{"compound": "Ni2CuSn", "space_group": "I4/mmm", "system": "+1% biaxial strain in the (001) plane", "method": "GGA-PBEsol", "V/N [Å3/atom]": 13, "measured": "unstrained Ni2CuSn (Fm-3m): volume = 13.05 Å³/atom (diffraction)"}
{"compound": "ScZn3", "space_group": "No. 225", "method": "DFT-LDA", "V/N [Å3/atom]": 15}
{"compound": "PdAu5", "space_group": "No. 65", "method": "r²SCAN", "V/N [Å3/atom]": 17}
{"compound": "Si2CSn", "space_group": "No. 42", "system": "(010) biaxial strain, ε = -1.5%", "method": "r²SCAN", "V/N [Å3/atom]": 18}
{"compound": "Ga5PAsSb3", "space_group": "No. 160", "method": "r²SCAN+rVV10", "V/N [Å3/atom]": 26}
{"compound": "ZrTa2C", "space_group": "Cmmm", "system": "-1% biaxial strain in the (001) plane", "method": "vdW-DF-cx", "V/N [Å3/atom]": 16}
{"compound": "Y2S3", "space_group": "No. 164", "method": "GGA-PBEsol", "V/N [Å3/atom]": 23, "measured": "Y2S3 (P21/m): volume = 23.57 Å³/atom (293 K, diffraction)"}
{"compound": "LaHAt2", "space_group": "No. 194", "method": "r²SCAN+D3(BJ)", "V/N [Å3/atom]": 32}
{"compound": "WNbS2Se2", "space_group": "No. 187", "method": "HSE06+D3(BJ)", "V/N [Å3/atom]": 18}
{"compound": "Rb2ZnSiTe4", "space_group": "No. 121", "method": "PBE0", "V/N [Å3/atom]": 35}
{"compound": "ordered Sr0.5Ca0.5Au", "space_group": "No. 225", "method": "PET-MAD-S 1.6 (machine-learned potential)", "V/N [Å3/atom]": 26}
{"compound": "KMgCuSe2", "space_group": "No. 13", "system": "at a pressure of 4 GPa", "method": "DFT-LDA", "V/N [Å3/atom]": 21}
{"compound": "GaAl2Sb3", "space_group": "C222", "method": "PET-OMAD-S (machine-learned potential)", "V/N [Å3/atom]": 29}
{"compound": "Ta3ZrW2", "space_group": "No. 123", "system": "ε_[001] = +1%, uniaxial", "method": "HSE", "V/N [Å3/atom]": 18}
{"compound": "Ga3Al2N5", "space_group": "R3m", "method": "PET-OMat-S (machine-learned potential)", "V/N [Å3/atom]": 11}
{"compound": "cuprite Cu2O", "method": "BLYP", "V/N [Å3/atom]": 14, "measured": "volume = 12.96 Å³/atom (diffraction)"}
{"compound": "TlScF6", "space_group": "No. 148", "system": "at a pressure of 10 GPa", "method": "HISS", "V/N [Å3/atom]": 12}
{"compound": "V2PdSi2", "space_group": "No. 71", "method": "PET-OMAD-S (machine-learned potential)", "V/N [Å3/atom]": 13}
{"compound": "Nb4WC2N3", "space_group": "P-6m2", "method": "r²SCAN+SOC", "V/N [Å3/atom]": 11}
{"compound": "tetragonal BaO2", "space_group": "No. 139", "method": "optPBE-vdW", "V/N [Å3/atom]": 17, "measured": "volume = 16.52 Å³/atom (diffraction)"}
{"compound": "BaAgAu2Ga", "space_group": "No. 119", "method": "GGA-PBEsol", "V/N [Å3/atom]": 23}
{"compound": "MoPt2-type WPt2", "method": "HISS", "V/N [Å3/atom]": 15}
{"compound": "MgAsPN4", "space_group": "No. 9", "method": "r²SCAN", "V/N [Å3/atom]": 12}
{"compound": "PtCd5", "space_group": "No. 65", "method": "GGA-PBEsol", "V/N [Å3/atom]": 19}
{"compound": "Ga2AlBP4", "space_group": "No. 156", "method": "PET-OMat-S (machine-learned potential)", "V/N [Å3/atom]": 19}
{"compound": "Cu2CoSiSe4", "space_group": "No. 42", "method": "SevenNet-0 (machine-learned potential)", "V/N [Å3/atom]": 21}
{"compound": "Ba2In2O5", "space_group": "No. 46", "method": "r²SCAN", "V/N [Å3/atom]": 17, "measured": "volume = 16.97 Å³/atom (diffraction)"}
{"compound": "Y2CoNiIn4", "space_group": "Amm2", "method": "SOGGA11", "V/N [Å3/atom]": 22}
{"compound": "SrMgSe2", "space_group": "No. 166", "system": "(0001) biaxial strain, ε = +1%", "method": "PET-OMat-S (machine-learned potential)", "V/N [Å3/atom]": 26}
{"compound": "hexagonal close-packed Ba", "method": "vdW-DF-cx", "V/N [Å3/atom]": 50, "measured": "Ba (Im-3m): volume = 63.44 Å³/atom (300 K, diffraction)"}
{"compound": "Sc2YGaN4", "space_group": "No. 12", "method": "r²SCAN+SOC", "V/N [Å3/atom]": 12}
{"compound": "CoAgTe4", "space_group": "No. 10", "system": "at a pressure of 1 GPa", "method": "HSE", "V/N [Å3/atom]": 25}